Crystal & Space group & System & Theory & Remark & Result & observed \\
\hline
manganese phosphorus trisulfide (MnPS3) & C2/m, No. 12 & +1.6% biaxial strain in the (001) plane, other dimensions held & DFT-LDA & - & calculated Eg (direct) 1.055 eV & unstrained MnPS3 (C2/m): optical gap = 2.94 eV (with localised transitions between d levels at lower energies, at 5 K) \\
SrCu2S2 & I4/mmm & on the lattice of BaCu2S2 & r2SCAN meta-GGA & - & modulus of rigidity (Hill average) 15.17 GPa; VRH Young's modulus 41.65 GPa; c11 120.1 GPa; c12 6.16 GPa; c13 32.66 GPa & - \\
monoclinic tungsten diphosphide & - & -1.2% uniaxial strain along [001] & PET-MAD-S 1.6 (machine-learned potential) & - & E_strained − E_unstrained 2.134 meV atom⁻¹; uniaxial stress (tension positive) -3.757 GPa & - \\
ScGaN2 & P4/mmm, No. 123 & - & DFT (PBEsol) & - & formation energy -1.1 eV/atom & - \\
permingeatite (Cu3SbSe4) & - & +3% shear strain between [110] and [001] & r2SCAN meta-GGA & - & DOS near EF (about ±0.2 eV) 0.259 states/eV per atom; E_strained − E_unstrained 2.068 meV atom⁻¹; shearing stress 0.970 GPa & - \\
HfMnO2Br2 & Pmm2, No. 25 & +3.6% uniaxial strain along [010] & rev-vdW-DF2 & doubtful & electron band mass 3.85 m0 & - \\
high quartz (silica) & - & - & DFT (PBE) & - & lattice parameter a 5.107 Å; cell length c 5.588 Å; mass per unit volume 2.372 g/cm³; mean nearest-neighbour distance 1.623 Å & a = 4.999, c = 5.457 Å (high quartz), density = 2.53 g/cm³ (β-quartz, high-temperature form) \\
GeBi2Te4 & - & 2D sheet, -1.6% biaxial strain in its plane & HSE06@PBE & - & calculated Eg (direct) 1.177 eV & - \\
PtCoGeSi & Pmn21 & - & MACE-MPA-0 (machine-learned potential) & - & formation energy -0.5 eV/atom & - \\
SnPSe3 & C2/m, No. 12 & - & optB88-vdW & - & electron band mass 0.20 m0 & - \\
V3PdCu3Mg & P4mm & +1.2% biaxial strain in the (001) plane & DFT (PBEsol) & - & cell volume per atom 13 Å³/atom & - \\
NiFe2Co & I4/mmm & - & MEAM (force field) & doubtful: it relaxed to a cell whose proportions differ from the given one's by over 8% & cell volume per atom 12 Å³/atom & - \\
Ni2In-type InCu2 & - & at 7.5 GPa & r2SCAN meta-GGA & - & lattice parameter a 4.337 Å; cell length c 5.192 Å; mass per unit volume 9.498 g/cm³; mean nearest-neighbour distance 2.535 Å; shortest In–neighbor distance in the first coordination shell 2.504 Å; distance from In to its farthest first-shell neighbor 2.821 Å & InCu2 (Ni2In type, P63/mmc) at ambient pressure: a = 4.278, c = 5.249 Å \\
Mg7CaGe4 & P-43m, No. 215 & - & DFT (PBE) & - & mass per unit volume 2.998 g/cm³; mean nearest-neighbour distance 2.804 Å; lattice parameter a 6.521 Å; mean bond length between the Ge site and its 8 nearest neighbours 2.824 Å & - \\
Fe2BiTiO6 & R3, No. 146 & +3% biaxial strain in the (0001) plane, other dimensions held & CHGNet 0.3.0 (machine-learned potential) & - & E_strained − E_unstrained 19.56 meV atom⁻¹; average in-plane normal stress (+ tensile, − compressive) 8.340 GPa & - \\
CdZnSSe & P3m1 & - & DFT (PBEsol) & without LO-TO splitting & top zone-centre optical mode 319 cm⁻¹ & - \\
MgZn3Se4 & P3m1 & - & DFT (PBEsol) & - & calculated electronic band gap 1.4 eV & - \\
Cd2Zn6SeS5Te2 & Cmm2 & +1% biaxial strain in the (001) plane & PBE+D3 & - & reciprocal of the direction-averaged inverse hole effective mass 0.282 m0 & - \\
CoFe & Pm-3m, No. 221 & on the lattice of TiCo & PW91 & - & magnetization M 2.3 μB per atom & unstrained CoFe (Pm-3m): saturation moment per atom = 2.4 μB (nearly complete atomic order) \\
AsSbSTe2 & - & 2D sheet, -1% biaxial strain in its plane & PBE0@PBE & - & calculated electronic band gap 1.7 eV & - \\
VTaC2 & P-6m2 & - & DFT (PBEsol) & - & formation energy -0.4 eV/atom & - \\
Ti2NbZrSi4 & Cmmm, No. 65 & - & PET-OMat-S (machine-learned potential) & - & minimum optical phonon frequency ω_min at the Γ point (imaginary modes negative) -69.25 cm⁻¹ & - \\
ZrTiCN & P4/mmm, No. 123 & +3% uniaxial strain along [100] & DFT-LDA & without LO-TO splitting & top zone-centre optical mode 610 cm⁻¹ & - \\
AlGaAu & F-43m, No. 216 & - & SevenNet-l3i5 (machine-learned potential) & without LO-TO splitting & top zone-centre optical mode 175 cm⁻¹ & - \\